* InAl5 (C2/m, monoclinic), +1.5% uniaxial strain along [001]: PBEsol average DOS within approximately ±0.2 eV of the Fermi level 0.429 states/eV per atom, elastic strain energy 0.265 meV per atom, stress along the uniaxial loading direction (positive for tension) 0.096 GPa
* NaBiZr2O6 (P4/mmm, tetragonal), on the lattice of NaBiTi2O6: WC CBM effective mass 0.40 m_0
* LaFeO3 (lanthanum ferrite) (Pm-3m, cubic), at 3 GPa: SCAN net magnetization 0.7 μB per atom; vs experimental value: LaFeO3 (orthorhombic perovskite, Pnma) at ambient pressure: saturation moment per atom 0.0088 μB (single crystal, in a saturating field, weak ferromagnetic moment of canted antiferromagnet)
* LaHg2 (P6/mmm, hexagonal), -3% biaxial strain in the (0001) plane: r2SCAN average DOS within approximately ±0.2 eV of the Fermi level 0.715 states/eV per atom, mean carrier speed at the Fermi energy 4.612 10⁵ m/s, half-trace of the in-plane stress tensor (compression negative) -3.834 GPa
* AgGaSeS (I2_12_12_1, orthorhombic), -3% biaxial strain in the (001) plane: r2SCAN CBM effective mass 0.14 m_0
* Mo3CrN4 (P-3m1), P3m1 order with 12% unlike pairs: PBEsol average DOS within approximately ±0.4 eV of the Fermi level 0.572 states/eV per atom, relative energy E_rel (reference: P-3m1 ordering) -0.001 meV per atom
* Sr2RuSnO6 (I4/m, tetragonal): LDA ΔEf -2.4 eV atom⁻¹
* TmNi10Si2 (P4/nmm, tetragonal): PBE cell volume per atom 12 Å³ per atom; vs experimental value: volume 11.94 Å³/atom (diffraction)